Computed values

Compound & Symmetry & System & Theory & Remark & Result & observed \\
\hline
WFeIr6 & P4/mmm, no. 123 & - & GGA-PBEsol & - & speed of sound (shear waves, polycrystal) 3.219 km/s; ΘD (elastic) 441.9 K & - \\
BaAg2PbSSe3 & Cm & - & SCAN & doubtful: it includes the strain energy of another functional's geometry & formation enthalpy -0.71 eV per atom & - \\
Ta2Nb2MoP5 & P-6m2, no. 187 & P-6m2 configuration, 0% heteroatomic pairs & r2SCAN meta-GGA & - & density ρ 8.511 g/cm^3; average distance from each atom to its closest neighbor 2.513 Å; a-axis lattice constant 3.308 Å; c-axis lattice parameter 32.89 Å & - \\
PbP2O6 & P-31m & at 7.5 GPa & GGA-PBEsol & without LO-TO splitting & highest-frequency Γ mode without LO–TO splitting 882 1/cm & - \\
GaAlNBi & P3m1, no. 156 & - & PET-MAD-S 1.6 (machine-learned potential) & - & Hill shear modulus 27.88 GPa; VRH-averaged elastic modulus E 73.20 GPa; C11 157.3 GPa; C12 71.25 GPa; C13 11.98 GPa; C33 110.2 GPa & - \\
MnFe3Co3Pt & Pmm2, no. 25 & - & BEEF-vdW & - & volume per atom 12.4 Å3/atom & - \\
NiVGe & I4/mmm, no. 139 & - & r2SCAN meta-GGA & - & volume per atom 13.2 Å3/atom & - \\
NbCdI4 & C2/m, no. 12 & shear strain of +1.5% between the [001] and [010] directions & HLE17 & - & D(E) averaged from about 0.2 eV below to about 0.2 eV above EF 0.924 states/eV per atom & - \\
Ni2AgAuSe8 & C2/m, no. 12 & - & PET-OMat-S (machine-learned potential) & - & Hill shear modulus 18.28 GPa; VRH-averaged elastic modulus E 45.66 GPa; polycrystalline Poisson's ratio ν (Hill average) 0.249; vL (polycrystal) 2.856 km/s; speed of sound (shear waves, polycrystal) 1.651 km/s; ΘD (elastic) 195.5 K & - \\
NiIr2Cu3 & Pmmm & - & SevenNet-l3i5 (machine-learned potential) & - & Hill shear modulus 64.70 GPa; VRH-averaged elastic modulus E 173.8 GPa; polycrystalline Poisson's ratio ν (Hill average) 0.344; vL (polycrystal) 4.462 km/s; speed of sound (shear waves, polycrystal) 2.179 km/s; ΘD (elastic) 310.9 K & - \\
TiTa4Fe5 & P4/mmm, no. 123 & (001) biaxial strain, ε = -1.2% & r2SCAN meta-GGA & - & calculated VBM–CBM gap 0.00 eV & - \\
Sc4PdPt2Ga & R-3m, no. 166 & - & GGA-PBEsol & - & D(E) averaged from about 0.2 eV below to about 0.2 eV above EF 0.612 states/eV per atom & - \\
CuAgGeS3 & Cm, no. 8 & (001) biaxial strain, ε = -1.5% & GGA-PBEsol & - & longest Ag–X distance (X = first-shell neighbor) 2.499 Å; lattice strain Δd/d0 of the (001) planes 1.780 % & - \\
CaCoPtSi2 & I-4m2, no. 119 & - & DFT-LDA & doubtful: it includes the strain energy of another functional's geometry & formation enthalpy -0.84 eV per atom & - \\
Sc4Ag2MgAl & R-3m, no. 166 & +0.75% axial strain in the [11-20] direction & BLYP & - & D(E) averaged from about 0.2 eV below to about 0.2 eV above EF 1.148 states/eV per atom & - \\
TiTcPtAl & F-43m, no. 216 & - & WC & - & volume per atom 14.3 Å3/atom & - \\
Sc5CoGa4 & P4/mmm, no. 123 & - & SCAN & doubtful: it includes the strain energy of another functional's geometry & formation enthalpy -0.66 eV per atom & - \\
ordered SnS0.375Se0.5Te0.125 & P4/mmm, no. 123 & - & DFT-LDA & - & calculated VBM–CBM gap 0.00 eV & - \\
In3GaAs3Bi & Cm, no. 8 & - & PET-MAD-S 1.6+D3(BJ) (machine-learned potential) & - & lowest optical-branch frequency at the BZ center (negative for an imaginary mode) 31.61 1/cm & - \\
Ni7PtAl4 & Pm, no. 6 & - & DFT-LDA & - & D(E) averaged from about 0.4 eV below to about 0.4 eV above EF 0.579 states/eV per atom & - \\
Co2PtCu & P4mm, no. 99 & - & DFT-LDA & - & magnetization M 0.84 μ_B/atom & - \\
β-CuCNS & P63mc, no. 186 & -4.5% axial strain in the [11-20] direction & CHGNet 0.3.0+D3(BJ) (machine-learned potential) & - & total energy per atom referenced to zero strain -7.983 meV per atom; uniaxial stress σ (positive in tension) -0.021 GPa & - \\
mercuric oxide (HgO) & Pm-3m, no. 221 & - & optPBE-vdW & - & volume per atom 14.0 Å3/atom & HgO (Imm2): volume = 16.13 Å³/atom (diffraction) \\
Cu3Ag & I4/mmm & on the lattice of Cu3In & r2SCAN meta-GGA & - & average distance from each atom to its closest neighbor 2.619 Å; average of the 8 shortest interatomic distances from the Ag site 2.619 Å & - \\